First-principles data

Task: estimate the DFT (PBE) result for the Co-Ni-Al compound CoNi₇Al₈ (Pmmm) (biaxial ε_∥ = +0.5%, (001) plane).
Answer: volume 12.1 Å³/atom

Task: estimate the SevenNet-0+D3(BJ) (machine-learned potential) result for HgMg2S2Se (Imm2).
Answer: shear modulus (Hill average) 14.89 GPa, Young's modulus (Hill average) 40.76 GPa, Poisson's ratio (Hill average) 0.369, longitudinal speed of sound in a polycrystal 4.026 km/s, transverse speed of sound in a polycrystal 1.835 km/s and elastic Debye temperature 211.9 K

Task: estimate the DFT (PBEsol) result for SnCSe₄ (C2/m).
Answer: density of states within about 0.4 eV of the Fermi level 0.386 states/eV per atom

Q: What does RPBE give for ordered Sn₀.₂₅Si₀.₂₅Ge₀.₅ (Cm) (remark: doubtful: it includes the strain energy of another functional's geometry)?
A: The formation energy is 0.09 eV/atom.

Q: What does r2SCAN meta-GGA give for LaBiAl₂O₆ (lanthanum bismuth aluminum oxide) (P4₂/mcm) (-3% biaxial strain parallel to (001), zero out-of-plane strain)?
A: The mean distance to the nearest neighbour is 1.980 Å, the shortest distance from Bi to its first shell of neighbours is 2.461 Å and the longest distance from Bi to its first shell of neighbours is 2.828 Å.

Q: What does PBE+D4 give for KLaBi (I4/mmm) (+4.5% shear strain between [001] and [100])?
A: The calculated band gap is 0.00 eV.

Q: What does HSE06@PBE give for ordered MoS₁.₅Se₀.₅ (Pmn2₁) (+3% biaxial strain parallel to (010), zero out-of-plane strain)?
A: The calculated band gap is 0.81 eV.
In the lab, MoS1.5Se0.5 (alloy, P63/mmc) shows an optical gap of 1.79 eV (1 layer, photoluminescence).

Q: What does vdW-DF-cx give for the Li-Cd-Bi compound LiCdBi (F4̄3m)?
A: The lowest optical phonon at the zone centre (negative if imaginary) is 112.4 cm⁻¹.

Q: What does DFT (PBE) give for 4H-Ge (P63/mmc) (+2.4% biaxial strain in the (0001) plane, other dimensions held) (remark: without LO-TO splitting)?
A: The highest zone-center phonon frequency is 273 cm-1.
In the lab, unstrained Ge (diamond, Fd-3m) shows a highest zone-centre phonon of 300.7 cm⁻¹ (single crystal, 298 K, Raman scattering).

Q: What does GFN1-xTB (tight binding) give for ordered AgCl₀.₅Br₀.₅ (Fd3̄m)?
A: The volume is 23.4 Å³/atom.

Task: estimate the r2SCAN+D3(BJ) result for ordered Ga₀.₇₅In₀.₂₅Bi (Cm) (remark: doubtful).
Answer: density of states within about 0.2 eV of the Fermi level 0.052 states/eV per atom

Task: estimate the DFT (PBE) result for CoSnN₂ (cobalt tin nitride) (P3m1).
Answer: density of states within about 0.2 eV of the Fermi level 0.442 states/eV per atom, mean Fermi velocity 3.464 10⁵ m/s, spin polarisation near the Fermi level -14.76 % and largest spin moment on one atom 1.542 μB

Task: estimate the r2SCAN meta-GGA result for InAl₂Sb₃ (indium aluminum antimonide) (I4̄m2) (in the unit cell of GaAl₂Sb₃) (remark: without LO-TO splitting).
Answer: highest zone-center phonon frequency 350 cm-1

Q: What does optB88-vdW give for ZrNbN₂ (zirconium niobium nitride) (P6̄m2)?
A: The volume is 11.5 Å³/atom.

Q: What does CHGNet 0.3.0 (machine-learned potential) give for chalcopyrite MgSiN₂ (biaxial ε_∥ = -3.6%, (001) plane) (remark: without LO-TO splitting)?
A: The highest zone-center phonon frequency is 770 cm-1.
As measured, unstrained MgSiN2 (wurtzite-derived orthorhombic, Pna21) has a highest zone-centre phonon of 1026 cm⁻¹ (powder, Raman).

Task: estimate the DFT (PBE) result for rock-salt CsCl (Fm-3m).
Answer: static dielectric constant 6.5
Experiment gives CsCl (phase not stated) a static permittivity of 7.2 (single crystal, low frequency).